{"formula": "CaSnN2", "sg": "#166", "xc": "HSE", "V/N [Å³ per atom]": 12.9}
{"formula": "InAlTe2", "sg": "#15", "xc": "r2SCAN+rVV10", "V/N [Å³ per atom]": 33.1}
{"formula": "Li3Ta8Ir8Al3Sn5", "sg": "#8", "xc": "r²SCAN", "V/N [Å³ per atom]": 17.4}
{"formula": "Y2NF3", "sg": "#122", "xc": "r2SCAN+rVV10", "V/N [Å³ per atom]": 13.5}
{"formula": "Li47MoO24", "sg": "#6", "xc": "r²SCAN", "V/N [Å³ per atom]": 7.9}
{"formula": "Mg2HgZnS4", "sg": "#121", "xc": "r²SCAN", "V/N [Å³ per atom]": 22.5}
{"formula": "Gd3LuTi4O14", "sg": "#5", "xc": "r²SCAN", "V/N [Å³ per atom]": 11.9}
{"formula": "NaCa3Hf4N8", "sg": "#166", "xc": "r²SCAN", "V/N [Å³ per atom]": 12.9}
{"formula": "Fe2Ni3Al", "sg": "#12", "xc": "r²SCAN", "V/N [Å³ per atom]": 11.4}
{"formula": "MoAl3", "sg": "#71", "case": "spin-unpolarized", "xc": "r²SCAN", "V/N [Å³ per atom]": 14.9, "expt.": "MoAl3 (Cm): volume 15.11 Å³/atom (diffraction)"}
{"formula": "HfTaRu2", "sg": "Fm-3m", "xc": "r²SCAN", "V/N [Å³ per atom]": 16.2}
{"formula": "B33 HfPt", "sg": "Cmcm", "xc": "r²SCAN", "V/N [Å³ per atom]": 18.7, "expt.": "HfPt (Pm-3m): volume 16.85 Å³/atom (diffraction)"}
{"formula": "Ni4O(OH)4F2", "sg": "#127", "xc": "r2SCAN+U", "V/N [Å³ per atom]": 10.2}
{"formula": "BaNi3CoO8", "sg": "#166", "xc": "r2SCAN+U", "V/N [Å³ per atom]": 13.2}
{"formula": "Se16O31", "sg": "#5", "xc": "r2SCAN+rVV10", "V/N [Å³ per atom]": 14.7}
{"formula": "CaPtSiO5", "sg": "#2", "xc": "r²SCAN", "V/N [Å³ per atom]": 11.6}
{"formula": "CsCu6O8", "sg": "#83", "xc": "r²SCAN", "V/N [Å³ per atom]": 13.4}
{"formula": "TaNbInC", "sg": "#194", "xc": "r²SCAN", "V/N [Å³ per atom]": 16.1}
{"formula": "RbTa8C4Se8", "sg": "#156", "xc": "r²SCAN", "V/N [Å³ per atom]": 21.4}
{"formula": "Ca2GaO2(BO3)", "sg": "#46", "xc": "r²SCAN", "V/N [Å³ per atom]": 10.8}
{"formula": "SrCaSiO4", "sg": "P21/c", "xc": "r²SCAN", "V/N [Å³ per atom]": 12.9, "expt.": "SrCaSiO4 (Pna21): volume 13.21 Å³/atom (diffraction)"}
{"formula": "LiMg2InTe4", "sg": "Pmn21", "case": "no spin", "xc": "r2SCAN+rVV10", "V/N [Å³ per atom]": 33.1}
{"formula": "Hf5Pt2In4", "sg": "Pnma", "xc": "r²SCAN", "V/N [Å³ per atom]": 20.4}
{"formula": "Te6S3O20", "sg": "Pm", "xc": "r2SCAN+D4", "V/N [Å³ per atom]": 14.7}